Computed values

hcp Au [P63/mmc]
functional: LDA
remark: without LO-TO splitting
highest zone-center phonon: 169 cm⁻¹

Mo1 S4 W1 [P-6m2], +1% biaxial strain in the (0001) plane
functional: PBE+D3(BJ)
remark: without LO-TO splitting
highest zone-center phonon: 462 cm⁻¹

wurtzite BN, +2% biaxial strain in the (10-10) plane
functional: PBE
remark: without LO-TO splitting
highest zone-center phonon: 1085 cm⁻¹
observed: unstrained BN (hexagonal, AA' stacking, P63/mmc): highest zone-centre phonon 1367 cm⁻¹ (infrared spectroscopy)

wurtzite HgTe [P63mc]
functional: PBE
remark: without LO-TO splitting
highest zone-center phonon: 125 cm⁻¹
observed: HgTe (zinc blende, F-43m): highest zone-centre phonon 116 cm⁻¹ (film, 1.5 K, resonant Raman scattering)

Pb3O2Se [I4/mmm]
functional: MACE-MPA-0 (machine-learned potential)
remark: without LO-TO splitting
highest zone-center phonon: 264 cm⁻¹

Al5 As3 P2 [R3m]
functional: SevenNet-l3i5 (machine-learned potential)
remark: without LO-TO splitting
highest zone-center phonon: 423 cm⁻¹

Na2H2BiI [Pm]
functional: MACE-MPA-0 (machine-learned potential)
remark: doubtful: it relaxed to a cell whose proportions differ from the given one's by over 8%; without LO-TO splitting
highest zone-center phonon: 1564 cm⁻¹

Hg2 S1 Se1 [P-4m2], -2.4% biaxial strain in the (100) plane
functional: SevenNet-l3i5 (machine-learned potential)
remark: without LO-TO splitting
highest zone-center phonon: 221 cm⁻¹

Cd1 Hg1 S1 Se1 [P3m1], -1% biaxial strain in the (0001) plane
functional: optB88-vdW
remark: without LO-TO splitting
highest zone-center phonon: 244 cm⁻¹

TaNbRu2 [P4/mmm]
functional: PBEsol
remark: without LO-TO splitting
highest zone-center phonon: 205 cm⁻¹

wurtzite GaN, -2% uniaxial strain along [1-100]
functional: PET-OMat-S (machine-learned potential)
remark: without LO-TO splitting
highest zone-center phonon: 669 cm⁻¹
observed: unstrained GaN (P63mc): highest zone-centre phonon 692 cm⁻¹ (300 K, inelastic x-ray scattering)

CdZnGe2O6 [R3], on the lattice of CdZnHf2O6
functional: PBEsol
remark: without LO-TO splitting
highest zone-center phonon: 600 cm⁻¹

D03 Fe3Ga
functional: PBEsol
remark: without LO-TO splitting
highest zone-center phonon: 286 cm⁻¹

diamond-cubic Ge [Fd-3m]
functional: PBE
remark: without LO-TO splitting
highest zone-center phonon: 274 cm⁻¹
observed: highest zone-centre phonon 300.5 cm⁻¹ (diamond cubic, 300 K, micro-Raman spectroscopy)

orthorhombic TiPd martensite
functional: r²SCAN
remark: without LO-TO splitting
highest zone-center phonon: 247 cm⁻¹

CuPt-ordered GaAlAs2 [R3m], +1.5% uniaxial strain along [0001]
functional: CHGNet 0.3.0 (machine-learned potential)
remark: without LO-TO splitting
highest zone-center phonon: 191 cm⁻¹

Al1 In2 N4 Y1 [Cm]
functional: PET-OMat-S (machine-learned potential)
remark: without LO-TO splitting
highest zone-center phonon: 621 cm⁻¹

SnSi5 [P3m1]
functional: GFN1-xTB (tight binding)
remark: without LO-TO splitting
highest zone-center phonon: 467 cm⁻¹

rocksalt PbTe, +1.5% uniaxial strain along [111]
functional: PBE
remark: without LO-TO splitting
highest zone-center phonon: 26 cm⁻¹
observed: unstrained PbTe (rocksalt, Fm-3m): highest zone-centre phonon 25.81 cm⁻¹ (single crystal, 100 K, inelastic neutron scattering)

CuPt-ordered InGaAs2, -1% biaxial strain in the (0001) plane
functional: PET-OMAD-S (machine-learned potential)
remark: without LO-TO splitting
highest zone-center phonon: 242 cm⁻¹

Ge1 Sc2 Se1 Te3 [Imm2]
functional: PET-MAD-S 1.6 (machine-learned potential)
remark: without LO-TO splitting
highest zone-center phonon: 222 cm⁻¹

O2 Ti1 [Pnma]
functional: r²SCAN
remark: without LO-TO splitting
highest zone-center phonon: 1015 cm⁻¹
observed: O2 Ti1 (P42/mnm): highest zone-centre phonon 828 cm⁻¹ (300 K, polarised Raman)

N2 Sb1 Zr2 [I4/mmm], at 2 GPa
functional: PBEsol
remark: without LO-TO splitting
highest zone-center phonon: 703 cm⁻¹

Bi1 O6 Ru2 Ti1 [R3]
functional: MACE-MPA-0 (machine-learned potential)
remark: without LO-TO splitting
highest zone-center phonon: 556 cm⁻¹